Computed values

compound & symmetry & case & method & remark & result & experiment \\
\hline
pyrite-type palladium diselenide & - & uniaxially strained by +2% along [010] & MACE-MPA-0 (machine-learned potential) & - & mean atomic volume 20.5 Å³ per atom & unstrained PdSe2 (Pbca): volume 21.20 Å³/atom (diffraction) \\
Fe$_4$Pt$_3$Ni & No. 47 & - & AM05 & - & theoretical energy gap 0.00 eV & - \\
copper(I) dicyanamide & No. 63 & - & PET-MAD-S 1.6+D3(BJ) (machine-learned potential) & - & mean atomic volume 13.2 Å³ per atom & - \\
orthorhombic mercury monoxide & - & - & MS1 & - & absorption edge at α = 10 μm⁻¹ 2.783 eV; reflectance R at λ = 589 nm 23.13 %; refractive index n (λ = 589 nm) 2.824; k at 589 nm 0.270; refractive index n (λ = 193 nm) 1.895; k at 193 nm 1.054 & refractive index 2.37 (yellow) \\
CsTlF$_2$ & No. 38 & - & r²SCAN & - & ΔE$_f$ -2.34 eV atom⁻¹ & - \\
Zr$_4$AuAsO$_2$ & No. 187 & - & TASK & - & electronic density of states near the Fermi level (within about 0.2 eV) 0.424 states/eV per atom & - \\
MgHf2C & R3m & - & r²SCAN & - & elastic stiffness c13 33.34 GPa; elastic stiffness c33 187.0 GPa; elastic stiffness c44 13.01 GPa; Poisson's ratio ν$_H$ in the Hill approximation 0.345 & - \\
Cu$_2$MgSiSSe$_3$ & No. 8 & - & PBEsol & - & median energy of optical excitations 4.604 eV; orientationally averaged effective hole mass (harmonic average) 0.385 m0 & - \\
Ba$_2$MgN$_6$Si$_6$O$_6$ & No. 148 & - & SevenNet-l3i5 (machine-learned potential) & - & ΔE$_f$ -1.79 eV atom⁻¹ & - \\
FeCo$_2$B & No. 62 & (010) biaxial strain, ε = +1.2% & PBEsol+DMFT & - & largest paramagnetic-state d-shell local moment at long times 1.981 μ_B; largest instantaneous d-shell magnetic moment 2.441 μ_B & - \\
SnGe5 & Cm & at 1.5 GPa & GFN1-xTB (tight binding) & - & mean atomic volume 24.9 Å³ per atom & - \\
PdIn & No. 221 & - & LDA & - & mean atomic volume 16.9 Å³ per atom & - \\
L21 MnCo$_2$Sn & - & (111) biaxial strain, ε = +1% & HSEsol & - & electronic density of states near the Fermi level (within about 0.2 eV) 0.566 states/eV per atom; near-E$_F$ spin polarization -49.91 %; highest spin moment of any atom 3.803 μ_B & unstrained MnCo2Sn (L2_1, Fm-3m): ordered moment 4 μB (for Mn) \\
CdSc$_2$HfO$_6$ & No. 187 & - & M11-L & - & theoretical energy gap 0.00 eV & - \\
SrCaZr2O6 & P4/mmm & - & PBEsol & doubtful & orientationally averaged effective hole mass (harmonic average) 1.243 m0 & - \\
SeS2 & P-3m1 & - & RPA@r2SCAN & - & ΔE (vs. R-3m phase) -20.69 meV per atom & - \\
Cu2Au2Sn & P3m1 & - & PBEsol & doubtful & electronic density of states near the Fermi level (within about 0.2 eV) 0.365 states/eV per atom & - \\
ditantalum pentoxide & No. 12 & (010) biaxial strain, ε = -2.25% & WC & - & orientationally averaged effective hole mass (harmonic average) 1.240 m0 & - \\
rhombohedral Bi2Te3 & R-3m & - & rVV10 & doubtful: the gap is so narrow that the bands may be inverted & average electron effective mass 0.08 m0 & electron mass 0.58 m_e (tetradymite, density-of-states) \\
C20H18 & C2 & - & SCC-DFTB+LJ (tight binding) & - & theoretical energy gap 3.62 eV & - \\
HgBiP & No. 160 & - & r²SCAN & doubtful: it relaxed to a cell whose proportions differ from the given one's by over 8% & mean atomic volume 30.4 Å³ per atom & - \\
CaPb$_3$ & No. 221 & - & PET-OMat-S (machine-learned potential) & without LO-TO splitting & highest phonon wavenumber at q = 0 (without LO–TO splitting) 142 1/cm & - \\
Cu$_2$HgSnSe$_2$S$_2$ & No. 42 & (001) biaxial strain, ε = +0.8% & PBEsol & - & mean atomic volume 22.7 Å³ per atom & - \\
Ca$_4$Ti$_3$O$_{10}$ & No. 139 & - & rigid-ion Morse (force field) & - & mean atomic volume 11.8 Å³ per atom & - \\
Y$_4$Co$_4$Ga & No. 12 & - & r²SCAN & - & Debye characteristic temperature from elastic data 261.6 K & - \\
Zr3In & P63/mmc & on the lattice of Ti3In & r²SCAN & - & electronic density of states near the Fermi level (within about 0.2 eV) 0.753 states/eV per atom & - \\
MgY$_2$Ag & No. 38 & - & PET-OMat-S (machine-learned potential) & - & frequency of the lowest Γ-point optical mode (negative values denote imaginary frequencies) 72.57 1/cm & - \\
Ir8Ni3 & C2/m & - & PET-MAD-S 1.6 (machine-learned potential) & - & mean atomic volume 13.3 Å³ per atom & - \\
C$_5$H$_5$NO$_3$S & No. 14 & under an applied pressure of 6 GPa & r2SCAN+D3(BJ) & - & mean atomic volume 8.0 Å³ per atom & C5H5NO3S (P21/c) at ambient pressure: volume 10.26 Å³/atom (298 K, diffraction) \\
TaMoAsP & No. 44 & uniaxially strained by +1.5% along [100] & PBEsol & - & mean atomic volume 15.7 Å³ per atom & - \\
Ca$_4$HgSn$_2$ & No. 166 & - & LDA & - & mean atomic volume 28.8 Å³ per atom & - \\
SrLa$_2$SnO$_6$ & No. 146 & (0001) biaxial strain, ε = -1% & r²SCAN & doubtful & orientationally averaged effective hole mass (harmonic average) 1.751 m0 & - \\